Computed values

r2SCAN+rVV10 predicts that trirutile Cr$_2$TeO$_6$ has a volume of 10.3 Å³/atom. Measurements on it find a volume of 10.35 Å³/atom (diffraction).
r2SCAN predicts that the (10-13) surface of BaAgZn [P63/mmc] has a surface energy of 0.57 J/m2.
the study of a defect (r2SCAN, along one configuration coordinate) predicts that an As dopant on a N site (As$_{\mathrm{N}}$) in wurtzite aluminium nitride [P6$_3$mc, #186] has a width of the defect's emission band at half its height, at 300 K of 0.54 eV and a defect's Huang-Rhys factor of 8.4.
r2SCAN gives Fe4 Y1 Zr1 [F-43m, #216] a magnetic moment of 1.16 μB/atom.
r2SCAN predicts that the (310) surface plane of Cu1 Na2 Se4 Ta1 [P-42m, #111] (remark: perhaps lowered by a distortion) has a surface energy of 0.28 J/m2.
r2SCAN predicts that Co1 Fe1 Pt2 [P4/mmm, #123] has a magnetic moment of 1.50 μB/atom.
r2SCAN predicts that C$_6$H$_5$N$_3$ [P2$_1$/m, #11] has a density of 1.29 g/cm³, an energy above competing phases of 298 meV/atom and a cohesive energy of 4.99 eV/atom.
r2SCAN gives the (112) surface of Fe3CoGa [Cm] a surface energy of 2.11 J/m2.
r2SCAN predicts that Ba3 N2 O1 Zn1 [P4/mmm, #123] has a bulk modulus of 64 GPa.
r2SCAN+rVV10 predicts that the (110) surface of LiMgPdSb [F-43m] has a surface energy of 0.66 J/m2.
r2SCAN predicts that Tm4ZrN5 [I4/m] (remark: 100% if the elements aren't told apart) has a share of the equilibrium shape on its main form of face of 66 %.
r2SCAN predicts that Al1 C2 Zr4 [Cmcm, #63] has an energy of the cheapest swap of two unlike atoms of 3.72 eV.
r2SCAN predicts that the (0001) surface plane of Au4 Ba1 Zn6 [P-6m2, #187] has a surface energy of 0.87 J/m2.
r2SCAN+U gives the (100) surface plane of perovskite thulium chromite (on: anion) an adsorption energy of H on an anion of -0.38 eV.
r2SCAN gives N1 Zn1 Zr2 [Cmcm, #63] a density of 6.97 g/cm³, an energy above competing phases of 26 meV/atom, a cohesive energy of 5.55 eV/atom and a states at Fermi level of 0.48 per eV per atom.
r2SCAN+rVV10 predicts that O6 Ti1 Zr2 [Pbcn, #60] has a formation energy of -3.65 eV/atom.
r2SCAN predicts that the (10-11) surface plane of Ga3 Gd1 [P6$_3$/mmc, #194] has a surface energy of 1.13 J/m2.
r2SCAN+rVV10 predicts that the (01-15) surface plane of Al2 Mg6 Sr1 [R-3m, #166] has a work function of 3.85 eV.
r2SCAN+U predicts that Cr1 Mo11 O48 W12 [Cmmm, #65] has a shear modulus of 101 GPa and a Young's modulus of 265 GPa.
PBEsol predicts that ordered Ta$_{0.5}$Nb$_{0.5}$C [R-3m, #166] has a shear modulus of 226 GPa and a Young's modulus of 552 GPa.
r2SCAN predicts that H1 Hf2 Sb2 [P-4m2, #115] has a density of 10.49 g/cm³, an energy above competing phases of 109 meV/atom, a cohesive energy of 4.53 eV/atom and a states at Fermi level of 0.25 per eV per atom.
r2SCAN+rVV10 predicts that the (211) surface plane of In2 S2 Te1 [I4$_1$md, #109] (remark: may be polar) has a surface energy of 0.60 J/m2.
r2SCAN+rVV10, without spin-orbit coupling, at 300 K predicts that Cd3ZnS4 [P-43m] has a density-of-states mass of the electrons of 0.17 mₑ and a density-of-states mass of the holes of 2.60 mₑ.
r2SCAN gives Ca4 Mo1 O32 V8 Zr3 [I-42m, #121] (without spin polarization) a formation energy of -2.92 eV/atom.